Simulation summary

rhombohedral MnTiCl6 (space group R-3), sheared by +3.38% between the [11-20] and [0001] axes / DFT-HSE06 / theoretical band gap: 2.74 eV
triclinic C3H7NO2 (space group P-1), under 1 GPa / LC-ωPBE / theoretical band gap: 13.34 eV
rhombohedral Cs3MoO3H3 (space group R3), uniaxial [1-100] strain of -1% / DFT-HSE06 / theoretical band gap: 4.12 eV
tetragonal Na2ZnSiTe4 (space group I-4) / B3LYP / theoretical band gap: 2.92 eV
rhombohedral phosphorus (space group R-3m) / MN12-SX / theoretical band gap: 3.12 eV [measured: P (orthorhombic black phosphorus, Cmce): band gap = 0.28 eV (powder, diffuse reflectance infrared spectroscopy)]
orthorhombic Mg4La2PtCd (space group Amm2) / DFT-HSE06 / theoretical band gap: 0.00 eV
trigonal H2Ca2O3 (space group P-3m1), +1.6% axial strain along [11-20] at fixed cross-section / ωB97X / theoretical band gap: 10.25 eV
B2 RuGa (space group Pm-3m), -0.75% equibiaxial strain in (001) / HSEsol / theoretical band gap: 0.00 eV
tetragonal Ga5PAs2Sb2 (space group I-4m2) / DFT-r2SCAN / theoretical band gap: 0.45 eV
orthorhombic BaEuAg2Cu2Ge4 (space group C222) / DFT-HSE06 / theoretical band gap: 0.00 eV
triclinic Zr8OsRu (space group P-1), uniaxial [001] strain of +1.6% / DFT-r2SCAN / theoretical band gap: 0.00 eV
orthorhombic copper cadmium germanium sulfide (space group Aem2) / DFT-PBEsol (remark: doubtful: the gap is so narrow that the bands may be crossed or inverted) / theoretical band gap: 0.14 eV [measured: Cu2CdGeS4 (orthorhombic, Pmn21): band gap = 2.05 eV]